Experimentally, unstrained HgCu2GeS4 (I-42m) has a volume of 19.84 Å³/atom (diffraction). With HSE12+SOC, we obtain for stannite HgCu₂GeS₄ (+1% (100) biaxial strain) an atomic volume of 20 Å³/atom.
Measurements on SiC (24-layer polytype, R3m) find a volume of 10.37 Å³/atom (diffraction). Calculations on trigonal SiC (space group P-3m1, no. 164) with GFN1-xTB (tight binding) yield an atomic volume of 11 Å³/atom.
With PET-OMat-S (machine-learned potential), we obtain for rhombohedral Al₂Co₂Ti (space group R3m, no. 160) an atomic volume of 13 Å³/atom.
As measured, GeO2 (P42/mnm) has a volume of 9.26 Å³/atom (diffraction). With WC, we obtain for alpha-cristobalite GeO₂ an atomic volume of 15 Å³/atom.
With PBEsol, we obtain for monoclinic Ga₃In₃PSb₅ (space group Pm, no. 6) ([001] axis strained uniaxially by +1.6%) an atomic volume of 30 Å³/atom.
With LDA, we obtain for Ba4YSbO8 (space group Cmmm) an atomic volume of 16 Å³/atom.
Calculations on tetragonal Cu₃CrLa₂P₄ (space group P-4m2, no. 115) with MS1 yield an atomic volume of 17 Å³/atom.
In the lab, P (Cmce) shows a volume of 19.03 Å³/atom (293 K, diffraction). Calculations on orthorhombic P (space group Pmna, no. 53) with MACE-MPA-0+D3(BJ) (machine-learned potential) (remark: doubtful: it relaxed to a cell whose proportions differ from the given one's by over 8%) yield an atomic volume of 15 Å³/atom.